DFT results

1. chalcopyrite MgSiN2 [I-42d]: LDA energy difference ΔE with respect to the Pna21 phase 28.87 meV/atom
2. BaSrTi2O6 [Fm-3m], +3% uniaxial strain along [111]: CHGNet 0.3.0 (machine-learned potential) (remark: without LO-TO splitting) highest Γ-point phonon frequency 744 1/cm
3. Cd2Hg2S3Se [P3m1], -2% biaxial strain in the (10-10) plane: Stillinger-Weber (force field) volume per atom 25.0 Å3/atom
4. Sc2AlN3 [P-3m1, no. 164]: MS2 calculated energy band gap 0.76 eV
5. ordered AlP0.8As0.2 [R3m, no. 160]: SevenNet-l3i5+D3(BJ) (machine-learned potential) volume per atom 20.7 Å3/atom
6. CrCS [Pmn21]: PBEsol volume per atom 10.7 Å3/atom
7. ordered Hf0.75Ti0.25Se2, freestanding sheet: HSE06 calculated smallest direct gap 0.944 eV
8. HfN [Fm-3m], on the lattice of TiN: MACE-MPA-0 (machine-learned potential) longitudinal acoustic velocity (polycrystalline average) 7.238 km/s, S-wave velocity of the polycrystalline material 3.680 km/s, Debye temperature derived from elastic moduli 579.2 K; vs experiment: unstrained HfN (B1, Fm-3m): Debye temperature = 421 K (calorimetric, computed per mole of metal atoms only, low-temperature specific heat)
9. Cd2PbZnO4 [Amm2], at 6 GPa: LDA average DOS within approximately ±0.2 eV of the Fermi level 0.100 states/eV per atom
10. Ba3ZrNb2O9 [P4/mmm]: MACE-MPA-0 (machine-learned potential) (remark: without LO-TO splitting) highest Γ-point phonon frequency 603 1/cm
11. AlBNAs [P-6m2, no. 187]: LDA volume per atom 15.0 Å3/atom
12. La3Ti2N3O4 [I-4m2, no. 119]: LAK directionally averaged hole effective mass (harmonic mean) 0.635 m_e
13. ordered Hf0.5Zr0.5C [P4/mmm, no. 123]: MACE-MPA-0 (machine-learned potential) volume per atom 12.9 Å3/atom
14. ScInAl2N4 [I-4], -1.2% uniaxial strain along [001]: PBEsol volume per atom 12.4 Å3/atom
15. RbF [P63/mmc, no. 194]: WC (remark: doubtful: it includes the strain energy of another functional's geometry) total energy with respect to the NaCl-type structure 27.82 meV/atom
16. ordered Si0.5Ge0.5 [R-3m, no. 166]: LDA (remark: without LO-TO splitting) highest Γ-point phonon frequency 479 1/cm; vs experiment: Si0.5Ge0.5 (diamond-type random alloy, Fd-3m): highest zone-centre phonon = 490 cm⁻¹ (film, 300 K, Raman scattering)
17. MgCdZnO3 [P21]: vdW-DF-C09 directionally averaged hole effective mass (harmonic mean) 0.699 m_e
18. Pt [Fm-3m, no. 225], at 6 gigapascals: revTPSS calculated energy band gap 0.00 eV; vs experiment: Pt (Fm-3m) at ambient pressure: band gap = 0 eV (a metal, no gap)
19. VW [Cmmm, no. 65]: PBEsol DOS at EF 0.880 states/eV per atom, average Fermi velocity 5.054 10⁵ m/s
20. TaSbO5 [Cmcm, no. 63]: PBE electron band mass 0.42 m_e
21. BN [P-6m2, no. 187], +3% (0001) biaxial strain: rev-vdW-DF2 (remark: doubtful) directionally averaged hole effective mass (harmonic mean) 0.974 m_e
22. InAl5As6 [Cm, no. 8], in the InAl5P6 lattice: HSE06@PBE calculated smallest direct gap 2.240 eV
23. vacancy-ordered double perovskite Cs2SnCl6 [Fm-3m, no. 225], +0.8% axial strain in the [001] direction: HSE06@PBE calculated smallest direct gap 3.973 eV; vs experiment: unstrained Cs2SnCl6 (Fm-3m): optical gap = 4.39 eV (powder, UV-vis absorption edge)
24. tetragonal CaTiO3, +1.2% (001) biaxial strain: PBEsol calculated smallest direct gap 2.320 eV; vs experiment: unstrained CaTiO3 (orthorhombic perovskite, Pnma): smallest direct gap = 3.5 eV (Gamma-Gamma, approximate)
25. Cu4In3GaO8 [P2/m, no. 10]: MACE-MPA-0 (machine-learned potential) (remark: without LO-TO splitting) highest Γ-point phonon frequency 650 1/cm
26. Si6C5Ge [P3m1, no. 156]: r2SCAN+rVV10 volume per atom 12.4 Å3/atom
27. CuO [P42/mmc], +1.5% uniaxial strain along [001], other dimensions held: PET-OMAD-S (machine-learned potential) strain-induced change in total energy 2.511 meV/atom, σ_uniaxial (tensile > 0) 4.960 GPa
28. ordered WS0.5Se1.5, freestanding sheet, uniaxially strained in-plane by +1%, normal to a shortest lattice vector: PBE (remark: doubtful) ionisation energy 5.08 eV
29. NiAg [R-3m, no. 166], uniaxial ε_[0001] = +1.5%, ε⊥ = 0: MS2 (remark: doubtful) average DOS within approximately ±0.2 eV of the Fermi level 1.014 states/eV per atom
30. lisitsynite (KBSi2O6), at 4.5 gigapascals: HSE03 calculated smallest direct gap 7.528 eV
31. CuSe [P4/nmm], -0.75% uniaxial strain along [100]: PBE+D3(BJ) (remark: without LO-TO splitting) highest Γ-point phonon frequency 240 1/cm; vs experiment: unstrained CuSe (hexagonal CuSe, P63/mmc): highest zone-centre phonon = 262 cm⁻¹ (powder, micro-Raman spectroscopy)
32. GaAlO3 [R32]: PBE calculated smallest direct gap 4.196 eV; vs experiment: GaAlO3 (alloy, R-3c): band gap = 6.45 eV (film, XPS energy-loss onset)